Simulation summary

NaYCdN2 (P-4m2) | PET-MAD-S 1.6 (machine-learned potential) (remark: without LO-TO splitting) | top optical phonon 417 cm-1
Ti2Fe4SnC (P4/mmm), at 5 GPa | DFT (LDA) (remark: without LO-TO splitting) | top optical phonon 381 cm-1
ordered In0.5Al0.5As (P-3m1), constrained to the GaAlAs2 lattice | optB88-vdW (remark: without LO-TO splitting) | top optical phonon 286 cm-1
Mo2Te3S, sheet, +2.4% biaxial strain in its plane | DFT (LDA) (remark: without LO-TO splitting) | top optical phonon 375 cm-1
MoAg (Cmmm), -2.4% uniaxial strain parallel to [100] | DFT-PBEsol (remark: without LO-TO splitting) | top optical phonon 211 cm-1
cubic ZrC | DFT-PBEsol (remark: without LO-TO splitting) | top optical phonon 442 cm-1; vs measured: zone-centre TO phonon = 13 THz, or 434 cm⁻¹ (zone-centre optical mode, TO and LO not distinguished)
HfSiO4 (Cmmm), -0.75% uniaxial strain along [001] | PET-OMat-S (machine-learned potential) (remark: without LO-TO splitting) | top optical phonon 834 cm-1; vs measured: unstrained HfSiO4 (I41/amd): highest zone-centre phonon = 1018 cm⁻¹ (Raman spectroscopy)
α-NiS (P63/mmc), +3.6% biaxial strain in the (0001) plane | DFT (LDA) (remark: without LO-TO splitting) | top optical phonon 294 cm-1; vs measured: unstrained NiS (R3m): highest zone-centre phonon = 370 cm⁻¹ (Raman)